Simulation summary

- HgZnS2 in P63mc, Cl on the S site (next to 1 Hg and 3 Zn), 1 out of 16: LDA calculated HOMO-LUMO gap 0.000 eV
- SnSi2CGe2 in P3m1, Al substituting for Sn, 1 in 4: LDA calculated HOMO-LUMO gap 0.000 eV
- SnGeTeSe, 2D form: r2SCAN+rVV10 alloy formation energy referenced to the corresponding SnGeSe2 and SnGeTe2 sheets 15.75 meV/atom
- Hf2Nb3 in Fmmm, (010)-oriented surface, 4.9 Å slab: PBEsol DOS within ~0.2 eV of E_F 1.457 states/eV per atom
- rock-salt InN in Fm-3m: PBE+D3 volume 13.0 Å3/atom; vs experiment: InN (P63mc): volume = 15.39 Å³/atom (diffraction)
- Ge5Si2C3 in R3m, (11-20)-oriented surface, 5.2 Å slab: LDA workfunction 4.79 eV
- Hg2STe in Pmn21: PBEsol Γ-point frequency of the computational cell's topmost phonon branch 260.7 cm⁻¹
- Mo3Fe3Ge2 in Pmmm: PBE cell parameter a 3.339 Å, unit cell dimension b 4.074 Å, unit-cell edge length c 8.154 Å, D_calc 8.991 g/cc, average nearest-neighbour interatomic distance 2.618 Å, average distance d_avg from Mo to the 12 nearest atoms 2.721 Å
- Be6MnFeCo2Zn6 in I-42m: PBE DOS within ~0.4 eV of E_F 0.467 states/eV per atom, spin polarization near the Fermi level 1.95 %, largest local magnetic moment (spin contribution) 1.980 Bohr magnetons
- hexagonal-diamond Ge, (11-20)-oriented surface, film thickness: 8.0 Å, termination: H: LDA (remark: doubtful: it includes the strain energy of another functional's geometry) excess energy per unit surface area vs. the bulk and free H2 molecules 0.308 J/m²
- In in Im-3m, (110) surface, 16.2 Å film: PBE DOS within ~0.2 eV of E_F 0.536 states/eV per atom
- rutile HfO2: HSE06@PBE calculated largest E_g near the Fermi energy 5.801 eV, calculated HOMO-LUMO gap 5.801 eV; vs experiment: HfO2 (phase not stated): band gap = 6.0 eV (gate dielectric)